Calculations on Li2MgGeO4 (lithium magnesium germanate) (space group Imma) with DFT (r2SCAN) yield a magnetic moment of 0.00 μB per atom.
With r2SCAN+rVV10, we obtain for BiAs2Te3I3 (space group C2/m) a volume of 38.5 Å³ per atom.
Calculations on MgFeF6 (space group C2/m) with r2SCAN+U (remark: the magnetic order is undecided) yield a magnetic moment of 0.50 μB per atom.
In experiments on GaCl3 (phase not stated), the formation enthalpy is -524.7 kJ/mol (298 K). Calculations on GaCl3 (gallium(III) chloride) (space group P21/c) (spin polarisation off) with r2SCAN+rVV10 yield a formation energy of -1.36 eV per atom.
With DFT (PBE), we obtain for Cs5Pr3Te7 (space group P2/m) a formation energy of -1.21 eV per atom.
With r2SCAN+rVV10, we obtain for NbSBr (space group R3m) a volume of 22.3 Å³ per atom.
In experiments on CsF (Fm-3m), the density is 4.64 g/cm³ (single crystal) and the cohesive energy is 164.5 kcal/mol. With r2SCAN+rVV10, we obtain for NaCl-type cesium fluoride a density of 4.79 g/cm³, an energy above competing phases of -359 meV/atom and a cohesive energy of 3.75 eV/atom.
With DFT (PBE), we obtain for HoAl3 (space group Pm-3m) a formation energy of -0.42 eV per atom.
With r2SCAN+rVV10, we obtain for Gd2NBr2 (space group R-3m) a magnetic moment of 2.93 μB per atom.
In the lab, ReB2 (P63/mmc) shows a density of 12.669 g/cm³ (X-ray). Calculations on ReB2 (rhenium diboride) (space group Pmmn) with DFT (PBE) yield a density of 12.47 g/cm³, an energy above competing phases of 71 meV/atom, a cohesive energy of 7.14 eV/atom and a states at Fermi level of 0.29 per eV per atom.
Calculations on Na2ZnAu2Te3 (space group P63mc) with DFT (r2SCAN) yield a bulk modulus of 34 GPa.
Calculations on BaSr2SnS4 (space group P4/mmm) with hybrid DFT (HSE06) yield a theoretical band gap of 1.12 eV.
Calculations on RuSi2BP5 (space group P1) with DFT (PBE) yield a density of 3.86 g/cm³, an energy above competing phases of 26 meV/atom and a cohesive energy of 4.78 eV/atom.
With a study of an altermagnet's splitting in HSE06 (with r2SCAN+U+rVV10's k-mesh correction), we obtain for WOCl3 (tungsten oxytrichloride) (space group P-421m) a mean altermagnetic splitting in HSE06 of 0.003 eV.
With DFT (r2SCAN), we obtain for RhPd2Zn3 (space group P4/mmm) (spin polarisation off) a density of 10.36 g/cm³, a cohesive energy of 3.59 eV/atom and a states at Fermi level of 0.21 per eV per atom.
With r2SCAN+U, we obtain for Mn5O4F2 (space group P-4m2) a volume of 13.2 Å³ per atom.
Calculations on Ba2BiF (space group P4/nmm) with r2SCAN+rVV10 yield a density of 6.32 g/cm³, an energy above competing phases of 4 meV/atom and a cohesive energy of 4.31 eV/atom.
Calculations on RbMoF4 (space group C2) with DFT (r2SCAN) yield a formation energy of -2.73 eV per atom.
With r2SCAN+U, we obtain for Ca2Fe3O8 (space group P-1) a largest atomic moment of 3.32 μB, a magnetisation of 0.00 T and a lead of parallel spins over the best other order of -100 meV per magnetic atom.
With r2SCAN+U, we obtain for YNiMn2O6 (space group Pc) a density of 5.69 g/cm³ and a states at Fermi level of 0.06 per eV per atom.
With DFT (r2SCAN), we obtain for NaLiSiO3 (space group P21) a volume of 11.1 Å³ per atom.
Calculations on RbCuF4 (space group P-62m) with DFT (r2SCAN) yield a theoretical band gap of 1.33 eV.
With r2SCAN+D4, we obtain for C2H4OBr2 (space group P21212) a magnetic moment of 0.00 μB per atom.
Calculations on CoMn3Te4 (space group I-42m) with r2SCAN+rVV10 yield a density of 5.45 g/cm³ and a cohesive energy of 3.56 eV/atom.
Calculations on Fe3O2F5 (space group C2) with r2SCAN+U yield a volume of 11.3 Å³ per atom.
Calculations on Fe2NiB3 (space group P21/m) with DFT (r2SCAN) yield a formation energy of -0.24 eV per atom.
In experiments on InTaO4 (P2/c), the volume is 11.98 Å³/atom (diffraction). With r2SCANh, we obtain for InTaO4 (indium tantalate) (space group Pnc2) a volume of 12.0 Å³ per atom.
Calculations on Ta2V3B4 (space group Immm) with DFT (r2SCAN) yield a shear modulus of 208 GPa and a Young's modulus of 499 GPa.
Calculations on NaLa2VO6 (space group P21/c) (spin polarisation off) with DFT (r2SCAN) yield a density of 5.81 g/cm³ and a cohesive energy of 6.18 eV/atom.
Calculations on PrBO3 (space group Pnma) with r2SCAN+rVV10 yield a bulk modulus of 125 GPa.
With r2SCAN+D4, we obtain for CdZn(OH)4 (space group Pm) a density of 4.67 g/cm³ and an energy above competing phases of 44 meV/atom.
With DFT (PBEsol), we obtain for KCu6As3 (space group Cm) a density of 5.81 g/cm³ and a states at Fermi level of 0.29 per eV per atom.